Computed values

HSE predicts that tetragonal Au3GeBi2 (I4/mmm) has a formation energy from the elements of 0.13 eV/atom.

LAK predicts that tetragonal Hf2PdCu (P4/mmm) (remark: doubtful: it includes the strain energy of another functional's geometry) has a formation energy from the elements of -0.26 eV/atom.

GGA-PBEsol predicts that monoclinic NaSe2F2 (C2/m) has a formation energy from the elements of -1.31 eV/atom.

GGA-PBEsol predicts that tetragonal CoPt2Ni2 (I4mm) has a formation energy from the elements of -0.05 eV/atom.

rev-vdW-DF2 gives tetragonal NbW2Mo5 (I4/mmm) (remark: doubtful: it includes the strain energy of another functional's geometry) a formation energy from the elements of -0.05 eV/atom.

MACE-MPA-0 (machine-learned potential) gives Sr2AlIn3 (Cm) a formation energy from the elements of -0.41 eV/atom.

RPA@r2SCAN predicts that cubic ScAgIn2 (Fm-3m) has a formation energy from the elements of -0.18 eV/atom.

r2SCAN+rVV10 gives double perovskite Ba2InTaO6 a formation energy from the elements of -3.05 eV/atom.

GGA-PBEsol gives monoclinic Pb2CdSeS2 (C2/c) (remark: doubtful: it relaxed to a cell whose proportions differ from the given one's by over 8%) a formation energy from the elements of -0.53 eV/atom.

SevenNet-0 (machine-learned potential) predicts that Nb2VCu (Ama2) has a formation energy from the elements of 0.14 eV/atom.

SCAN predicts that tetragonal ordered Sc0.5In0.25Al0.25N (P4mm) (remark: doubtful: it includes the strain energy of another functional's geometry) has a formation energy from the elements of -1.31 eV/atom.

optB88-vdW predicts that monoclinic MgCdZnSeS2 (C2) (remark: doubtful: it includes the strain energy of another functional's geometry) has a formation energy from the elements of -1.03 eV/atom.

HSE gives hexagonal Ti3IrCuIn3 (P-6) a formation energy from the elements of -0.39 eV/atom.

RPA@r2SCAN predicts that CaCl2 (Fm-3m) (remark: doubtful: it includes the strain energy of another functional's geometry) has a formation energy from the elements of -2.69 eV/atom. In experiments on CaCl2 (Pnnm), the formation enthalpy is -795.4 kJ/mol (298 K).

HSE predicts that monoclinic NaLa2TlTe4 (P2/m) has a formation energy from the elements of -1.47 eV/atom.

MACE-MPA-0+D3(BJ) (machine-learned potential) predicts that monoclinic ScSBr (C2/m) has a formation energy from the elements of -1.92 eV/atom.

r2SCAN+rVV10 gives monoclinic AgZnAlTe3 (Cm) a formation energy from the elements of -0.42 eV/atom.

mBEEF gives rhombohedral CdAl4As4Te (R3m) a formation energy from the elements of -0.57 eV/atom.

HSE predicts that monoclinic CaFe2I6 (C2/m) (remark: doubtful: it includes the strain energy of another functional's geometry) has a formation energy from the elements of -1.09 eV/atom.

r2SCAN+SOC gives monoclinic Cs3LaY2S6 (Cm) (remark: doubtful: it includes the strain energy of another functional's geometry) a formation energy from the elements of -2.16 eV/atom.

BEEF-vdW gives rhombohedral Pd2In (R3m) a formation energy from the elements of -0.24 eV/atom. When Pd2In (Pnma) is measured, the formation enthalpy is -181.2 kJ/mol (powder, 320 K, liquid-tin solution calorimetry).

vdW-DF3-opt1 gives rhombohedral ordered Ca0.5Sr0.5F (R-3m) a formation energy from the elements of -2.97 eV/atom.

HSE predicts that Ta2Pd3Ru3Si4 (I4/mmm) has a formation energy from the elements of -0.49 eV/atom.

GGA-PBEsol predicts that TiHfAu (P-3m1) has a formation energy from the elements of -0.23 eV/atom.

PET-OMat-S (machine-learned potential) predicts that hexagonal SrPdCu4 (P-6m2) has a formation energy from the elements of -0.20 eV/atom.

r2SCAN+rVV10 predicts that tetragonal Y4RuNi3 (P4/mmm) has a formation energy from the elements of -0.35 eV/atom.

r2SCAN+rVV10 gives trigonal ordered K0.5Na0.5AgTe (P-3m1) (remark: doubtful: it includes the strain energy of another functional's geometry) a formation energy from the elements of -0.68 eV/atom.

HSE gives tetragonal Ru2PtAl3 (P4/mmm) (remark: doubtful: it includes the strain energy of another functional's geometry) a formation energy from the elements of -1.04 eV/atom.

HSE gives trigonal SnPb5Te6 (P-31m) a formation energy from the elements of -0.39 eV/atom.

optB88-vdW gives orthorhombic LaScC (Pmmn) a formation energy from the elements of -0.39 eV/atom.

GGA-PBEsol gives orthorhombic RbTlAu2I4 (I222) a formation energy from the elements of -0.67 eV/atom.

optB88-vdW gives orthorhombic Pd3Au (Pmm2) a formation energy from the elements of -0.01 eV/atom.